Measurements on GeMnN2 (Pna21) find a = 5.497, b = 6.664, c = 5.251 Å (293 K, powder XRD, on the paper's own axes).
Task: estimate the r2SCAN meta-GGA result for GeMnN₂ (Pna2₁).
Answer: a-axis lattice constant 5.452 angstrom, unit-cell parameter b 6.609 angstrom and unit cell dimension c 5.255 angstrom

Q: What does r2SCAN meta-GGA give for a copper-on-nickel substitution (CuNi) (9-fold site) in Mg₃Ni₄Ti (P4/mmm) (substituted fraction x = 1/16)?
A: The a-axis lattice constant is 2.990 angstrom, the unit cell dimension c is 12.38 angstrom, the ⟨dNN⟩ (dopant site, 9-fold coordination) is 2.655 angstrom and the volume change per atom is 0.493 %.

Task: estimate the r2SCAN meta-GGA result for Ta5Co (P2/m).
Answer: a-axis lattice constant 4.516 angstrom, unit-cell parameter b 4.498 angstrom, unit cell dimension c 5.475 angstrom, theoretical density 15.79 g cm⁻³, mean distance to the closest neighbouring atom 2.757 angstrom and Co–neighbour distance averaged over the 8 closest atoms 2.761 angstrom

Task: estimate the r2SCAN meta-GGA result for a silicon-on-phosphorus substitution (SiP) (site 2 of 2) in Cd₂P₃SbSn₂ (C2) (substituted fraction x = 1/12).
Answer: a-axis lattice constant 13.37 angstrom, unit-cell parameter b 6.049 angstrom, unit cell dimension c 6.122 angstrom, ⟨dNN⟩ (dopant site, 4-fold coordination) 2.584 angstrom and volume change per atom 0.287 %

Q: What does r2SCAN meta-GGA give for Co₃FeMnNi₃ (Pmmm)?
A: The a-axis lattice constant is 3.434 angstrom, the unit-cell parameter b is 3.644 angstrom and the unit cell dimension c is 7.153 angstrom.

Q: What does r2SCAN meta-GGA give for Cl₆KV₂ (P3̄1m)?
A: The a-axis lattice constant is 6.267 angstrom, the unit cell dimension c is 7.046 angstrom, the theoretical density is 2.450 g cm⁻³, the mean distance to the closest neighbouring atom is 2.509 angstrom and the Cl–neighbour distance averaged over the 2 closest atoms is 2.433 angstrom.

Task: estimate the r2SCAN meta-GGA result for Au7Bi (Fm-3m).
Answer: a-axis lattice constant 8.469 angstrom

Experimentally, GeNi2 (P63/mmc) has a = 3.95, c = 5.04 Å (NiAs type).
Q: What does r2SCAN meta-GGA give for GeNi₂ (P6₃/mmc)?
A: The a-axis lattice constant is 3.979 angstrom and the unit cell dimension c is 5.035 angstrom.

Q: What does r2SCAN meta-GGA give for a mercury-on-copper substitution (HgCu) in CdCu₂SeSnTe₃ (Cm) (substituted fraction x = 1/8)?
A: The a-axis lattice constant is 8.804 angstrom, the unit-cell parameter b is 8.760 angstrom, the unit cell dimension c is 7.548 angstrom, the ⟨dNN⟩ (dopant site, 4-fold coordination) is 2.802 angstrom and the volume change per atom is 2.904 %.

Q: What does r2SCAN meta-GGA give for a platinum-on-iridium substitution (PtIr) (11-fold site) in In₂Ir₃Zr₂ (R3̄m) (dopant: Pt, 16.7%)?
A: The a-axis lattice constant is 4.611 angstrom, the unit cell dimension c is 21.97 angstrom, the ⟨dNN⟩ (dopant site, 11-fold coordination) is 2.914 angstrom and the volume change per atom is 0.898 %.

Q: What does r2SCAN meta-GGA give for La₆RhSn₂ (P6̄2m)?
A: The a-axis lattice constant is 8.525 angstrom, the unit cell dimension c is 4.504 angstrom, the theoretical density is 6.874 g cm⁻³, the mean distance to the closest neighbouring atom is 3.211 angstrom and the shortest interatomic contact is 2.990 angstrom.

Measurements on As2S3 (P21/c) find a = 4.22, b = 9.57, c = 11.46 Å (monoclinic layered orpiment, powder XRD, on the paper's own axes).
Q: What does r2SCAN+D3(BJ) give for orpiment (As₂S₃)?
A: The a-axis lattice constant is 4.287 angstrom, the unit-cell parameter b is 9.626 angstrom and the unit cell dimension c is 12.18 angstrom.

Task: estimate the r2SCAN meta-GGA result for GeLa₆Te₅ (C2/m).
Answer: a-axis lattice constant 7.925 angstrom, unit-cell parameter b 13.72 angstrom, unit cell dimension c 7.926 angstrom, theoretical density 6.311 g cm⁻³, mean distance to the closest neighbouring atom 3.133 angstrom and cell angle beta (conventional cell) 109.4 degrees

Q: What does r2SCAN meta-GGA give for Ca₂MgS₃ (P3̄m1)?
A: The a-axis lattice constant is 3.913 angstrom and the unit cell dimension c is 9.589 angstrom.

Task: estimate the r2SCAN+D3(BJ) result for a phosphorus-on-sulfur substitution (PS) in S₂Se₄Sn₃ (P3̄m1) (substituted fraction x = 1/8).
Answer: a-axis lattice constant 3.792 angstrom, unit cell dimension c 18.13 angstrom, ⟨dNN⟩ (dopant site, 3-fold coordination) 2.590 angstrom and volume change per atom -0.780 %

Q: What does HSE06 hybrid DFT give for La₂NbO₅ (I4/m)?
A: The a-axis lattice constant is 8.964 angstrom and the unit cell dimension c is 6.177 angstrom.